PET-OMAD-S (machine-learned potential) run on CaCu5-type YCu5 [P6/mmm] (remark: without LO-TO splitting) finished: maximum zone-center phonon frequency (no LO-TO splitting) = 272 cm-1
GGA-PBEsol run on rock-salt NaCl [Fm-3m] (remark: without LO-TO splitting) finished: maximum zone-center phonon frequency (no LO-TO splitting) = 167 cm-1; vs observed: NaCl (Fm-3m): highest zone-centre phonon = 164 cm⁻¹ (film, far-infrared transmission)
PET-OMat-S+D3(BJ) (machine-learned potential) run on AlSb [F-43m] (remark: without LO-TO splitting) finished: maximum zone-center phonon frequency (no LO-TO splitting) = 317 cm-1; vs observed: highest zone-centre phonon = 319 cm⁻¹ (infrared reststrahlen reflectivity)
MEAM (force field) run on rocksalt TiN, uniaxial strain ε = +1.6% along [111] (remark: without LO-TO splitting) finished: maximum zone-center phonon frequency (no LO-TO splitting) = 540 cm-1
PET-OMat-S (machine-learned potential) run on AgCuAl2 [Fm-3m] (remark: without LO-TO splitting) finished: maximum zone-center phonon frequency (no LO-TO splitting) = 222 cm-1
r2SCAN meta-GGA run on YP [Fm-3m] (remark: without LO-TO splitting) finished: maximum zone-center phonon frequency (no LO-TO splitting) = 237 cm-1
GGA-PBEsol run on WVGe2Si2 [P4/mmm] (remark: without LO-TO splitting) finished: maximum zone-center phonon frequency (no LO-TO splitting) = 388 cm-1
SevenNet-0 (machine-learned potential) run on ScInGaN3 [P3m1] (remark: without LO-TO splitting) finished: maximum zone-center phonon frequency (no LO-TO splitting) = 547 cm-1
SevenNet-l3i5 (machine-learned potential) run on ZrVGe2 [P4/mmm] (remark: without LO-TO splitting) finished: maximum zone-center phonon frequency (no LO-TO splitting) = 290 cm-1
PET-OMAD-S (machine-learned potential) run on L10 AuCu [P4/mmm] (remark: without LO-TO splitting) finished: maximum zone-center phonon frequency (no LO-TO splitting) = 198 cm-1
MACE-MPA-0 (machine-learned potential) run on Ti3MoAl2N2 [P3m1] (remark: without LO-TO splitting) finished: maximum zone-center phonon frequency (no LO-TO splitting) = 517 cm-1
PET-MAD-S 1.6 (machine-learned potential) run on D022 NbAl3 [I4/mmm], +1% uniaxial strain along [110] (remark: without LO-TO splitting) finished: maximum zone-center phonon frequency (no LO-TO splitting) = 349 cm-1
MACE-MPA-0 (machine-learned potential) run on TaMo3N4 [P-6m2] (remark: without LO-TO splitting) finished: maximum zone-center phonon frequency (no LO-TO splitting) = 595 cm-1
GGA-PBE run on LaPb3 [Pm-3m] (remark: without LO-TO splitting) finished: maximum zone-center phonon frequency (no LO-TO splitting) = 111 cm-1
GGA-PBEsol run on alpha-LiAlO2, uniaxial strain ε = -3% along [0001] (remark: without LO-TO splitting) finished: maximum zone-center phonon frequency (no LO-TO splitting) = 718 cm-1
MACE-MPA-0 (machine-learned potential) run on TiWMoNi [F-43m] (remark: without LO-TO splitting) finished: maximum zone-center phonon frequency (no LO-TO splitting) = 214 cm-1
Stillinger-Weber (force field) run on sphalerite ZnSe, (111) biaxial strain, ε = +2% (remark: without LO-TO splitting) finished: maximum zone-center phonon frequency (no LO-TO splitting) = 331 cm-1; vs observed: unstrained ZnSe (zinc blende, F-43m): highest zone-centre phonon = 205 cm⁻¹ (powder, 300 K, Raman scattering)
GGA-PBEsol run on Ti3InGe [Pm-3m] (remark: without LO-TO splitting) finished: maximum zone-center phonon frequency (no LO-TO splitting) = 479 cm-1
GGA-PBE run on B1 ZnO (remark: without LO-TO splitting) finished: maximum zone-center phonon frequency (no LO-TO splitting) = 211 cm-1; vs observed: ZnO (P63mc): highest zone-centre phonon = 551.7 cm⁻¹ (single crystal, 10 K, inelastic neutron scattering)
GGA-PBEsol run on alpha-Mg, ε_biax = +1.5% in the (0001) plane, all other strains zero (remark: without LO-TO splitting) finished: maximum zone-center phonon frequency (no LO-TO splitting) = 248 cm-1; vs observed: unstrained Mg (hcp, P63/mmc): highest zone-centre phonon = 7.23 THz (290 K, Γ3+ mode, from force-constant fit to measured phonon data)
GGA-PBEsol run on β-SrBr2 [Fm-3m] (remark: without LO-TO splitting) finished: maximum zone-center phonon frequency (no LO-TO splitting) = 113 cm-1
PET-OMAD-S (machine-learned potential) run on AlB2-type VB2 [P6/mmm], at 10 GPa (remark: without LO-TO splitting) finished: maximum zone-center phonon frequency (no LO-TO splitting) = 972 cm-1
PET-MAD-S 1.6 (machine-learned potential) run on LaRuGa [P4/nmm] (remark: without LO-TO splitting) finished: maximum zone-center phonon frequency (no LO-TO splitting) = 220 cm-1
SevenNet-l3i5 (machine-learned potential) run on GaBP2 [P3m1] (remark: without LO-TO splitting) finished: maximum zone-center phonon frequency (no LO-TO splitting) = 728 cm-1